Mg6SiGe2 (Immm, no. 71); LAK; theoretical band gap: 0.75 eV
SbTaSe4, two-dimensional structure; RPBE; work function: 5.23 eV
W5Mo (Cmmm), (010) surface, 8.9 Å film; optB88-vdW; density of states within about 0.2 eV of the Fermi level: 0.743 states/eV per atom
Pb (Fm-3m); PBE (remark: doubtful); density of states within about 0.4 eV of the Fermi level: 0.586 states/eV per atom
ZnSiN2 (R3m), (11-20) surface, 4.6 Å film; PBE0@PBE; electron affinity: 3.94 eV
Mg2Zn3O5 (R-3m), Ag substituting for Zn (site 2 of 2), 1 in 12; PBEsol+U; net spin moment of the cell: 0.989 μB; largest spin moment on one atom: 0.343 μB
InGa3Al2N6 (P3m1, no. 156), Ge dopant on a N site (site 3 of 6), sublattice concentration 1/18; HSE06+D3(BJ); theoretical gap between filled and empty levels: 0.000 eV
In2AlP3 (010) (Cc, no. 9), 18.2 Å thick film; HSE06@PBE; electron affinity: 3.97 eV
TiNbSi4 (010) (Amm2, no. 38), 7.0 Å thick film; PBE (remark: doubtful: it includes the strain energy of another functional's geometry); surface energy: 1.84 J/m²
beta-Ga2O3 (C2/m), (100) surface, 12.1 Å film; WC; ionization energy: 7.09 eV
Mg4S3Te (Pm); HSEsol; theoretical widest gap near the Fermi level: 2.813 eV; theoretical gap between filled and empty levels: 2.813 eV
NiAuSn2 (10-10) (P-3m1, no. 164), 10.9 Å thick film; r2SCAN; work function: 4.48 eV
Zr2AuSe4 (Fd-3m); GFN1-xTB (tight binding); bulk modulus: 75 GPa
Sb4S3Te3 (Cm); PET-MAD-S 1.6+D3(BJ) (machine-learned potential); lowest optical phonon at the zone centre (negative if imaginary): 13.29 cm⁻¹
GaAlO3 (R-3, no. 148); LDA; theoretical band gap: 4.05 eV; vs experiment: GaAlO3 (alloy, R-3c): band gap = 6.45 eV (film, XPS energy-loss onset)
ordered Ga0.75Al0.25N (010) (C2/m, no. 12), 7.5 Å thick film; r2SCAN+D4; surface energy: 2.76 J/m²
ordered In0.5Ga0.5S (P6_3mc, no. 186), two-dimensional structure, 2 monolayers; RPBE+D3; theoretical smallest direct gap: 1.533 eV
Ti3CN2 (P-3m1, no. 164), O dopant on a N site, sublattice concentration 1/8; SevenNet-0 (machine-learned potential); substitution energy: -1.70 eV
manganese(III) arsenate (Cmcm, no. 63); PBE (remark: doubtful: the average over energy may be far from the value at the Fermi level itself, and can even change the other way); spin polarisation near the Fermi level: 95.82 %
zinc blende gallium arsenide (110), 8.0 Å thick film; revTPSS (remark: doubtful: it includes the strain energy of another functional's geometry); surface energy: 0.59 J/m²; vs experiment: surface energy = 0.86 J/m² (zinc-blende, (110) face)
lanthanum yttrium oxide (P3m1, no. 156); PBEsol; theoretical widest gap near the Fermi level: 4.039 eV; theoretical gap between filled and empty levels: 4.039 eV
KVH3 (Pm-3m); PBE; theoretical widest gap near the Fermi level: 1.584 eV; theoretical gap between filled and empty levels: 1.584 eV
K2MnTe2 (Ibam); HSE06; theoretical band gap: 2.58 eV
3R-MoS2 (R3m), sheet, 1 layer; LDA; cleavage energy: 0.28 J/m²